CsCdInTe3 [C2/c, #15] was studied in B3LYP, where its volume per atom equals 44.1 Å³/atom. Experiment gives it a volume of 39.58 Å³/atom (293 K, diffraction). rock-salt LaTe [Fm-3m] was studied in vdW-DF3-opt2, where its formation energy equals -1.61 eV per atom. As measured, it has a formation enthalpy of -279.2 kJ/mol (298 K, Knudsen effusion mass spectrometry). Ba4B11O20F [Cmc21, #36] was studied in r2SCAN+rVV10, where its lattice parameter along the a axis equals 18.760 angstrom, its length of lattice vector b equals 10.650 angstrom and its c equals 8.590 angstrom. When Ba4B11O20F (Cmc21) is measured, a = 18.811, b = 10.715, c = 8.603 Å (296 K, diffraction, on the paper's own axes). BaMnF4 [Cmc21, #36] was studied in RPBE, where its isotropic shear modulus equals 17.3 GPa, its E_iso equals 46.2 GPa, its isotropic Poisson ratio ν equals 0.333, its elastic tensor component C11 equals 97.5 GPa, its elastic tensor component C12 equals 29.5 GPa and its elastic tensor component C13 equals 46.8 GPa. Within optB88-vdW, B2 TiCo [Pm-3m, #221] is found to have an elastic tensor component C33 of 265 GPa, an elastic tensor component C44 of 58.9 GPa and an elastic tensor component C66 of 58.9 GPa. When it is measured, the C44 is 68 GPa (rectangular parallelepiped resonance). YAB (YAl3(BO3)4) was studied in r2SCANh, where its computed band gap equals 7.10 eV. Measurements on it find an optical gap of 7.5 eV (ultraviolet transmission cutoff). NaH3Se2O6 [P21/c, #14] was studied in r²SCAN, where its lattice parameter along the a axis equals 5.804 angstrom, its length of lattice vector b equals 4.853 angstrom, its c equals 11.564 angstrom and its crystallographic angle β equals 118.19 degrees. Within vdW-DF3-opt2, Heusler Ni2HfAl [Fm-3m, #225] is found to have a formation energy of -0.65 eV per atom. In experiments on it, the formation enthalpy is -232.8 kJ/mol (high-temperature direct synthesis calorimetry). filled skutterudite PrRu4P12 was studied in HSE06, where its isotropic shear modulus equals 115 GPa, its E_iso equals 286 GPa, its isotropic Poisson ratio ν equals 0.244, its elastic tensor component C11 equals 334 GPa, its elastic tensor component C12 equals 112 GPa and its elastic tensor component C13 equals 112 GPa. Within revPBE, BaCuTeF [P4/nmm, #129] is found to have a formation energy of -1.88 eV per atom. β-Ga2O3 was studied in BLYP, where its formation energy equals -1.83 eV per atom. Experiment gives it a formation enthalpy of -1089.1 kJ/mol, or -2.2576 eV/atom (β, monoclinic). Within LDA, alpha-TiPt is found to have a lattice parameter along the a axis of 4.537 angstrom, a length of lattice vector b of 2.717 angstrom and a c of 4.787 angstrom. As measured, it has a = 4.59 Å (powder, X-ray diffraction, on the paper's own axes). Within r2SCAN, harmonic, chalcopyrite CuFeS2 (remark: without LO-TO splitting) is found to have a maximum zone-center phonon frequency (no LO-TO splitting) of 361 1/cm. Within r2SCANh, Sn2P2Se6 [P21/c, #14] (geometry optimized at the r²SCAN+rVV10 level) is found to have a computed direct gap Eg^dir of 1.98 eV. Measurements on Sn2P2Se6 (P21/c) find a band gap of 1.73 eV (single crystal). MgGa2S4 [C2/c, #15] was studied in r2SCAN+rVV10, where its volume per atom equals 20.7 Å³/atom. Measurements on it find a volume of 20.81 Å³/atom (diffraction). Within r²SCAN, chalcopyrite CuAlSe2 [I-42d] is found to have a lattice parameter along the a axis of 5.590 angstrom and a c of 11.039 angstrom. In experiments on CuAlSe2 (I-42d), a = 5.617, c = 10.92 Å (chalcopyrite, 298 K). Within GGA-PBE, NaCeP2Se6 [P21/c, #14] is found to have a lattice parameter along the a axis of 12.527 angstrom, a length of lattice vector b of 7.823 angstrom, a c of 11.808 angstrom and a crystallographic angle β of 112.89 degrees. Within r2SCAN+U+rVV10 with independent particles and HSE06's gap, at long wavelengths, CdCl2-type CoCl2 (cell and atomic positions from r²SCAN+U+rVV10) is found to have an index of refraction of 1.88 and a birefringence Δn of 0.0650. Measurements on it find a refractive index of 1.51 (at 630 nm). SbSeI [Pnma, #62] was studied in PBE0 (remark: the highest polar mode's), where its TO(Γ) frequency equals 232 1/cm. rock-salt RbBr was studied in r2SCAN+D4, where its longitudinal sound velocity equals 2.69 km s⁻¹, its transverse acoustic velocity equals 1.47 km s⁻¹ and its T_Debye equals 134 K. Experiment gives it a longitudinal speed of sound of 2.591 km/s (isotropic speed), a transverse speed of sound of 1.37 km/s (B1, polycrystal) and a Debye temperature of 130 K (measured at about half the Debye temperature). hetaerolite (ZnMn2O4) was studied in rVV10, where its spin moment of manganese equals 3.08 μB. Within r2SCANh, Tb4GaSbS9 [Aea2] (on the r2SCAN structure) (remark: 4f levels left out) is found to have a computed band gap of 3.17 eV. Measurements on it find a band gap of 2.44 eV (orthorhombic). Within r²SCAN, rock-salt CsF [Fm-3m, #225] is found to have an elastic tensor component C33 of 51.1 GPa, an elastic tensor component C44 of 7.2 GPa and an elastic tensor component C66 of 7.2 GPa. In the lab, CsF (Fm-3m) shows a C44 of 7.03 GPa (NaCl structure, single crystal, 298 K, adiabatic, ultrasonic). rhombohedral AgTaO3 [R3c, #161] was studied in B3LYP, where its volume per atom equals 12.5 Å³/atom. In experiments on it, the volume is 12.10 Å³/atom (diffraction).